Calculated properties

a study of an altermagnet's splitting in HSE06 (with r²SCAN+rVV10's k-mesh correction) run on intermetallic Ca₅Mn₂AgBi₅ (C2) finished: mean altermagnetic spin-splitting energy calculated with the HSE06 hybrid functional = 0.031 eV
r²SCAN+U run on manganese osmium oxide (MnOsO₄) (P2/c) finished: net magnetization = 0.50 Bohr magnetons per atom
DFT-r2SCAN run on NaZnGe (P63/mmc) finished: net magnetization = 0.00 Bohr magnetons per atom
DFT-HSE06 run on NaBiSe2 (R-3m) finished: theoretical band gap = 1.70 eV
DD-r²SCANH run on KB₅O₇(OH)₂·H₂O (P2₁/c) finished: offset of the lowest direct gap above the band gap computed with DD-r²SCANH = 0.00 eV
r²SCAN+rVV10 run on Cs₂SnI₃Br₃ (Pmn2₁) finished: crystal density = 4.70 g/cc, formation energy with respect to competing phases = 10 meV atom⁻¹, atomization energy per atom = 2.80 eV atom⁻¹
DFT-r2SCAN run on Rb2MnS2 (P42/mcm) finished: E_form = -1.27 eV atom⁻¹
DFT-PBE run on tin fluoride (SnF₄) (F222) finished: E_form = -2.33 eV atom⁻¹; vs observed: SnF4 (I4/mmm): formation enthalpy -1171 kJ/mol